First-principles data

[rev-vdW-DF2] monoclinic ReNbTaS₆ (Cm): calculated bandgap energy = 0.00 eV
[MACE-MPA-0 (machine-learned potential)] triclinic Hg₂Zn₂Cd₂S₃Se₃ (P1), P1-ordered, unlike-pair fraction 75%: bulk modulus = 48 GPa
[HISS] TaPd2Cu (I4/mmm): average volume per atom = 14.4 Å3/atom
[r²SCAN] tetragonal NbAs (I4₁md), in the unit cell of NbP: average nearest-neighbour interatomic distance = 2.541 Å, mean bond length between the As site and its 6 nearest neighbours = 2.542 Å
[GGA-PBEsol] tetragonal Al₂CuCo (P4/mmm), in the unit cell of RuCuAl₂: lowest ω_opt(Γ) (< 0 if imaginary) = 138.8 cm⁻¹
[GGA-PBEsol] Mn2O3 (R-3), -3% biaxial strain in the (0001) plane: largest atomic spin magnetic moment = 4.497 Bohr magnetons, mean in-plane normal stress in the tension-positive convention = -5.110 GPa; vs experiment: unstrained Mn2O3 (Pbca): ordered moment 3.5 μB (for Mn, 2 K, neutron powder diffraction)
[GGA-PBEsol] monoclinic Zn₂Au₃AgMg₂Ba₂ (C2): formation energy from the elements = -0.42 eV per atom
[r²SCAN] rhombohedral Rh₃IrZr₂ (R-3m): average volume per atom = 16.5 Å3/atom
[EAM (force field)] orthorhombic Mo₅Ti (Cmmm): bulk modulus = 228 GPa
[MACE-MPA-0 (machine-learned potential)] rhombohedral ZnNi₂RuSc₄ (R-3m) (remark: without LO-TO splitting): ω_max(Γ) = 232 cm⁻¹
[r2SCAN+D3(BJ)] In3GaTe2Se2 (R3m) (remark: doubtful: the gap is so narrow that the bands may be inverted): effective mass of electrons = 0.13 m₀
[GGA-PBEsol] monoclinic Pb₅Se₅O (C2/m): average volume per atom = 26.7 Å3/atom
[r2SCAN-L] Ca5Pb4Al (P4/mmm): average volume per atom = 28.8 Å3/atom
[HSE06+BSE] rhombohedral Sc₂PAlO₆ (R3), in the unit cell of Sc₂VAlO₆: Eb (lowest direct exciton) = 1.111 eV, energy of the lowest optically active exciton = 3.027 eV, index of refraction at 589 nm (excitons included) = 2.145
[GGA-PBEsol] tetragonal SnTe (I4/mmm): average volume per atom = 31.4 Å3/atom; vs experiment: SnTe (Fm-3m): volume 31.11 Å³/atom (diffraction)
[r²SCAN] cubic In₂Ge₂O₇, -1.2% uniaxial strain parallel to [110]: energy difference ΔE with respect to the unstrained lattice = 1.223 meV atom⁻¹, uniaxial tensile stress (negative in compression) = -2.900 GPa
[r2SCAN+D4] 2H delafossite AlCuO₂, +1.5% (10-10) biaxial strain, out-of-plane dimension fixed: effective mass of electrons = 0.68 m₀
[r²SCAN] hexagonal SnGaFe₆ (P-6m2): density of electronic states g(E) within roughly 0.2 eV on either side of the Fermi level = 0.492 states/eV per atom, spin polarisation of the electronic states near the Fermi level = -32.48 %, largest atomic spin magnetic moment = 2.688 Bohr magnetons
[r²SCAN] orthorhombic B₄PBiSb₂ (Pmm2): average volume per atom = 16.9 Å3/atom
[PET-OMat-S (machine-learned potential)] rhombohedral NbAu₃S₃Se (R3m): formation energy from the elements = -0.35 eV per atom
[r2SCAN+D3(BJ)] rhombohedral GeCl₃ (R-3) (remark: doubtful): hole eff. mass (directional harmonic avg.) = 2.400 m₀
[r²SCAN] monoclinic TiNa₂In₃O₆ (C2/m): mean bond length between the Na site and its 2 nearest neighbours = 2.144 Å
[r²SCAN] Lu3GaO (Pm-3m): calculated bandgap energy = 0.00 eV
[SCAN+rVV10] tetragonal AlCu₃Ni (I4mm): density of electronic states g(E) within roughly 0.2 eV on either side of the Fermi level = 0.427 states/eV per atom
[optB88-vdW] orthorhombic Sn₃Pd (Pmmn), under biaxial strain of -0.5% in the (001) plane (remark: doubtful: the k-mesh, or the interpolation on it, may be too coarse): density of electronic states g(E) within roughly 0.2 eV on either side of the Fermi level = 0.464 states/eV per atom
[HSE] tetragonal PdCrMo₂N (P4/mmm) (remark: doubtful): calculated bandgap energy = 0.00 eV
[r²SCAN] cubic Fe₂Nb (Fd-3m): density = 8.319 g/cm^3, average nearest-neighbour interatomic distance = 2.575 Å, a = 6.888 Å, mean bond length between the Fe site and its 6 nearest neighbours = 2.435 Å
[r²SCAN] tetragonal BiPdRh (P4/nmm): average volume per atom = 18.8 Å3/atom
[HSE06+D3(BJ)] tetragonal CrCa₂O₃Br (P4/nmm) (remark: not the ground state): calculated bandgap energy = 3.65 eV
[MACE-MPA-0 (machine-learned potential)] rhombohedral AuLi₃S₂ (R32): elastic tensor component C11 = 37.86 GPa, elastic tensor component C12 = 24.87 GPa, elastic tensor component C13 = 15.53 GPa, elastic tensor component C33 = 27.57 GPa, elastic tensor component C44 = -3.18 GPa
[r²SCAN] Cd2GeSe4 (Fmm2): average volume per atom = 28.8 Å3/atom
[r²SCAN] Ge3Sn4 (R3c): calculated bandgap energy = 0.00 eV